Q: What does PBEsol give for PuGa3 (Pm-3m)?
A: The longitudinal sound speed in the polycrystalline material is 4.061 km/s, the polycrystalline transverse sound velocity is 2.439 km/s and the θD^el is 304.0 K.

Q: What does LDA give for NaBCl4 (Cmcm)?
A: The computed direct band gap is 5.634 eV.

Task: estimate the B3PW91 result for Lu2Si2Se7 (C2/m).
Answer: computed electronic band gap 1.74 eV

Q: What does SevenNet-l3i5+D3(BJ) (machine-learned potential) give for TiSn3S8 (P3m1)?
A: The min. optical phonon freq. at Γ (imag. as negative) is 17.35 cm⁻¹.

When Mg2Si (Fm-3m) at ambient pressure is measured, the volume is 21.34 Å³/atom (diffraction).
Task: estimate the MACE-MPA-0 (machine-learned potential) result for Mg2Si (Pnma) (at 4 GPa).
Answer: V/N 18.3 Å³/atom

Task: estimate the r²SCAN result for CoCu6 (R-3).
Answer: polycrystalline transverse sound velocity 2.596 km/s and θD^el 384.1 K

Task: estimate the rev-vdW-DF2 result for Se2S (P2_1) (-3.6% biaxial strain in the (001) plane, other dimensions held) (remark: doubtful: it relaxed to a cell whose proportions differ from the given one's by over 8%).
Answer: harmonic average of the effective mass of holes over crystal directions 0.502 m₀, elastic strain energy 8.376 meV atom⁻¹ and avg. in-plane stress (+ = tension) -1.532 GPa

Task: estimate the r²SCAN result for Ba5Sb2OSe (P4/mmm).
Answer: V/N 37.3 Å³/atom

In experiments on KCN (cubic, Fm-3m), the refractive index is 1.41 (at 589 nm).
Q: What does HSE06+BSE give for potassium cyanide (R3m)?
A: The ground-state direct-exciton binding energy is 2.693 eV, the E_opt (first bright exciton) is 4.604 eV and the real part of the complex refractive index at 589 nm with excitonic effects is 1.633.

Q: What does AM05 give for PbMn4Se2Te3 (I-4m2)?
A: The maximum spin magnetic moment on a single atom is 4.756 μ_B.

Q: What does PBEsol give for Ru4Co2PdNi (Amm2)?
A: The longitudinal sound speed in the polycrystalline material is 6.137 km/s, the polycrystalline transverse sound velocity is 3.221 km/s and the θD^el is 463.3 K.

As measured, unstrained MnSi (P213) has a saturation moment per atom of 0.2 μB (magnetization measurement).
Q: What does r²SCAN give for B20 manganese monosilicide (+0.5% biaxial strain in the (110) plane)?
A: The net magnetic moment μ is 0.99 μ_B/atom.

Task: estimate the HSE06+D3(BJ) result for α-Bi2SeO5 (+4.5% biaxial strain in the (010) plane, other dimensions held).
Answer: computed electronic band gap 4.17 eV

Task: estimate the PBEsol result for Cu2SiSe3 (Cc) (-0.8% biaxial strain in the (010) plane).
Answer: me* 0.06 m₀

Task: estimate the vdW-DF-cx result for HfZr2S3Se3 (Cm) (+1.6% biaxial strain in the (001) plane, other dimensions held).
Answer: computed direct band gap 0.924 eV

Q: What does GW (G₀W₀@HSE06) give for ZrPt2Se6 (C2/m) (+1.2% biaxial strain in the (001) plane)?
A: The computed direct band gap is 1.350 eV.